First-principles data

compound; symmetry; system; functional; remark; volume [Å3/atom]; observed
CdZn₂SSe₂; P3m1; -; r²SCAN; -; 23.6; -
InAl₅N₆; Cm; -0.5% uniaxial strain along [100]; PET-OMAD-S (machine-learned potential); -; 11.2; -
LiInI₄; P3̄m1; -; PBE+D3(BJ); -; 32.1; LiInI4 (P21/c): volume = 40.04 Å³/atom (diffraction)
Zr₅C₃Si₂; R3̄m; at 3 GPa; PET-OMat-S (machine-learned potential); -; 15.4; -
orthorhombic SiS₂; -; -0.75% uniaxial strain along [010]; PBE+D3(BJ); -; 23.6; unstrained SiS2 (Ibam): volume = 24.96 Å³/atom (diffraction)
ZnC6; P6/mmm; -; LDA; -; 13.9; -
CuSn₃O₄; P4mm; +3% biaxial strain in the (100) plane; rev-vdW-DF2; -; 17.4; -
V₂FeAu; P4/mmm; at 12 GPa; PET-OMat-S (machine-learned potential); -; 13.1; -
Cd₃SSeTe; Imm2; +1% biaxial strain in the (001) plane; PBE; -; 30.7; -
CuCdPI; Pmm2; at 1 GPa; PET-OMat-S (machine-learned potential); -; 26.3; -
TaVSe5; Cmcm; at 6 GPa; rev-vdW-DF2; -; 26.4; -
WMoS₂Se₂; P6̄m2; -; GFN1-xTB (tight binding); doubtful: it relaxed to a cell whose proportions differ from the given one's by over 8%; 18.2; -
SrNbO2S; P4/mmm; -; LAK; -; 17.1; -
Ti₂NbW₃Al₁₀; P4mm; -; LDA; -; 14.9; -
BaScGeH; P-6m2; -; PBEsol; -; 21.9; -
CuGeO2; P4/nmm; at 7.5 GPa; r²SCAN; -; 13.0; -
anatase TiO₂; -; -0.75% biaxial strain in the (001) plane; PBEsol; -; 11.3; unstrained TiO2 (I41/amd): volume = 11.37 Å³/atom (298 K, diffraction)
HfSiO4; F-43m; -; PBE; doubtful; 23.3; HfSiO4 (I41/amd): volume = 10.73 Å³/atom (diffraction)
Ni₃Cu₃Sn₂; R3̄m; at 10 GPa; PBEsol; -; 12.4; -
Ti8CN3; C222; +3.6% biaxial strain in the (001) plane; r²SCAN; -; 13.4; -
In₆PAs₃Sb₂; P3m1; -1.2% biaxial strain in the (0001) plane; PBE; -; 24.8; -
TlNaO; P4/nmm; -; MACE-MPA-0 (machine-learned potential); doubtful; 21.6; -
CaMn₅O₈; C2; -; PBE+U; -; 12.4; -
low cristobalite (SiO₂); -; -; SevenNet-0 (machine-learned potential); -; 15.4; volume = 14.36 Å³/atom (301 K, diffraction)